Simulation summary

| Compound | Space group | Case | Functional | Remark | Result | lab value |
|---|---|---|---|---|---|---|
| ordered Hf0.75Ti0.25N | R-3m | biaxially strained by +0.8% in the (10-10) plane | DFT (PBE) | - | out-of-plane strain normal to (10-10) -0.549 % | - |
| rutile MgF2 | - | - | DFT (PBEsol) | - | density 3.165 g/cm³; mean nearest-neighbour (NN) spacing 1.984 Å; unit cell dimension a 4.626 Å; c 3.055 Å; average Mg-site bond length (6 nearest neighbors) 1.993 Å | density 3.177 g/cm³ (sellaite, rutile type, 291 K, X-ray diffraction), a = 4.63, c = 3.05 Å (tetragonal, 298 K) |
| Sb2S3 | R-3m | - | DFT-LDA | - | cell volume per atom 22.7 Å3/atom | Sb2S3 (Pnma): volume 24.38 Å³/atom (293 K, diffraction) |
| HfTiS4 | P-3m1 | +2.4% uniaxial strain along [0001], other dimensions held | PBE+D3(BJ) | doubtful: the gap is so narrow that the bands may be inverted | directionally averaged hole effective mass (harmonic mean) 0.282 mₑ | - |
| rock salt HfC | Fm-3m | +1.5% strain along [001], no Poisson relaxation | AM05 | - | N(E) within ~0.2 eV of EF 0.145 states/eV per atom; strain energy 4.500 meV per atom; uniaxial normal stress (compression negative) 7.566 GPa | - |
| AlCuCoTi | P4mm | - | PET-OMat-S (machine-learned potential) | - | cell volume per atom 13.1 Å3/atom | - |
| IrFeP | Amm2 | biaxially strained by -2% in the (001) plane | PET-OMat-S (machine-learned potential) | - | cell volume per atom 12.6 Å3/atom | - |
| GaTlCs2Cl3F3 | R3m | - | DFT (PBE) | - | heat of formation -1.75 eV/atom | - |
| Y5N3P2 | R-3m | - | PET-OMat-S (machine-learned potential) | - | isotropic shear modulus μ (Hill approximation) 76.59 GPa; E_VRH 188.8 GPa; second-order elastic constant C11 199.8 GPa; second-order elastic constant C12 74.08 GPa; second-order elastic constant C13 70.51 GPa; second-order elastic constant C33 232.8 GPa | - |
| cubic CsSnBr3 | Pm-3m | +1% biaxial strain in the (110) plane | DFT (PBEsol) | - | strain energy 0.763 meV per atom; average in-plane normal stress (+ tensile, − compressive) 0.343 GPa | - |
| ordered Cd0.5Zn0.5O | P3m1 | biaxially strained by -1% in the (0001) plane | DFT (PBEsol) | - | out-of-plane strain normal to (0001) 0.959 % | - |
| AlInO3 | Pm-3m | - | DFT (PBE) | - | isotropic Poisson ratio (VRH) 0.299; longitudinal wave velocity of the polycrystalline aggregate 6.886 km/s; isotropic aggregate VS 3.687 km/s; Debye temperature from elastic constants 564.7 K | - |
| GaAl2P3 | Imm2 | - | DFT (PBEsol) | - | cell volume per atom 20.4 Å3/atom | - |
| CrZrCSi | R3m | under an applied pressure of 6 GPa | DFT (PBE) | - | unit cell dimension a 3.106 Å; c 18.72 Å; density 5.841 g/cm³; mean nearest-neighbour (NN) spacing 2.192 Å; average Zr-site bond length (3 nearest neighbors) 2.256 Å | - |
| Ge2SbGaTe5 | P3m1 | biaxially strained by -1% in the (0001) plane | rev-vdW-DF2 | - | N(E) within ~0.2 eV of EF 0.329 states/eV per atom; strain energy 1.422 meV per atom; average in-plane normal stress (+ tensile, − compressive) -0.711 GPa | - |
| C2Si5 | R3m | - | DFT (PBEsol) | - | N(E) within ~0.4 eV of EF 0.248 states/eV per atom | - |
| Y2Ge2O5 | P-3m1 | - | DFT-LDA | doubtful: it includes the strain energy of another functional's geometry | heat of formation -2.40 eV/atom | - |
| PtZrS2Se2 | - | freestanding sheet | DFT (PBE) | doubtful | E_vac − E_CBM 4.77 eV | - |
| Cd2CrPO6 | Cmcm | - | r2SCAN meta-GGA | - | calculated k-mesh bandgap (can be wider than the actual bandgap, values under 0.1 eV given as 0) 0.15 eV | - |
| Ga2In2AsSb3 | Cm | biaxially strained by +1% in the (001) plane | DFT (PBEsol) | - | distance from gallium to the furthest atom in its first coordination sphere 2.685 Å; out-of-plane strain normal to (001) -0.867 % | - |
| TiCaAsBr | Pmm2 | - | r2SCAN meta-GGA | - | N(E) within ~0.2 eV of EF 0.347 states/eV per atom; average band velocity magnitude at EF 4.059 10⁵ m/s; spin polarization ratio near the Fermi energy 88.24 %; max. atomic spin moment ms 1.587 μB | - |
| chalcopyrite-type ZnGeP2 | - | - | DFT (PBEsol) | - | directionally averaged hole effective mass (harmonic mean) 0.185 mₑ; melting point 1032 K | hole mass 0.5 m_e (260 to 430 K, transport), melting point 1295 K |
| ordered Hf0.25Ti0.75O2 | P-4m2 | under +6.75% shear between [110] and [001] | HSE06 hybrid DFT | doubtful: the cells may differ in a second way, such as a distortion that only some of them made, so their differences needn't come from the stated change | calculated energy band gap 3.60 eV | - |
| SnSSe | - | freestanding sheet, lattice parameters set to WSSe values | HSEsol | doubtful: this k-mesh is coarse for a metal | work function 5.60 eV | - |
| chalcopyrite GaAgSe2 | - | - | HSE06@PBE | - | calculated smallest valence-to-conduction band gap at the same k-point 1.312 eV | band gap 1.77 eV (optical transmission edge) |
| CaPbSn2O6 | P4/mmm | - | DFT-LDA | - | cell volume per atom 13.0 Å3/atom | - |
| BiO2 | P42/mnm | - | DFT-LDA | - | N(E) within ~0.2 eV of EF 0.372 states/eV per atom | - |
| Mo2Se3Te | P3m1 | -1% biaxial strain in the (0001) plane | PBE0 | - | calculated energy band gap 1.77 eV | Mo2Se3Te (alloy, P63/mmc): optical gap 1.42 eV (1 layer, photoluminescence peak) |
| In2PAs | Pmm2 | - | DFT (PBEsol) | - | cell volume per atom 26.8 Å3/atom | - |
| BiSnSbSe4 | - | freestanding sheet | DFT-LDA | doubtful | E_vac − E_CBM 5.16 eV | - |
| TeMoO6 | P4mm | lattice parameters set to WMoO6 values | HSE06 hybrid DFT | - | calculated energy band gap 1.28 eV | - |
| monoclinic VAg3O4 | - | -2.25% (001) biaxial strain, out-of-plane dimension fixed | r2SCAN meta-GGA | - | lowest Γ-point phonon frequency excluding acoustic modes (imaginary reported as negative) 41.05 cm^-1; mean electronic dielectric constant ε∞ 6.073; isotropically averaged refractive index n(λ → ∞) 2.464 | - |